DFT results

| compound | symmetry | measured | theory | result |
|---|---|---|---|---|
| Sn6V6Y | No. 191 | - | r2SCAN | modulus of elasticity in shear 88 GPa; Young's modulus E 216 GPa |
| ZnKAs | No. 194 | - | r2SCAN | magnetic moment per atom 0.00 μB/atom |
| MoYN3 | No. 15 | - | r2SCAN | atomic volume 14.9 A^3/atom |
| Ni3Sn-type Mg0.75Cd0.25 | - | - | r2SCAN+rVV10 | magnetic moment per atom 0.00 μB/atom |
| LaNi4Ga | P-6m2 | - | r2SCAN | exothermicity of the N2 uptake reaction 3.60 eV per molecule; gravimetric N2 uptake in the first step 2.8 % |
| D019 Fe3Ge | No. 194 | net moment 1.5 μB/atom (by magnetisation measurements) | r2SCAN | magnetic moment per atom 1.91 μB/atom |
| GaBaF5 | No. 19 | - | an optimally tuned hybrid (PBE-based) | tuned fraction of short-range exact exchange 42.5 %; Wannier function spread (tuning orbital) 0.62 Å² |
| Na4SnS4 | P-421c | - | HSE06 | calculated min. direct gap 3.20 eV |
| Ca4Se3Cl2 | No. 166 | - | r2SCAN+rVV10 | modulus of elasticity in shear 22 GPa; Young's modulus E 54 GPa |
| Sr2Ir3O8 | R-3m | - | r2SCAN | calculated E_gap 0.00 eV |
| Rh2NiS4 | No. 12 | - | PBEsol+DMFT at 600 K with a fixed double counting | magnetic-ion PDOS normalized to the total DOS at the poorer DMFT gap edge (0 when the gap is absent or determined by a wide band) 0.00 % |
| WHfO4 | No. 13 | - | r2SCAN | largest atomic magnetic moment 0.76 μB; μ0M 0.00 T; energy gain of the FM state over the most stable alternative spin configuration -30 meV per magnetic atom |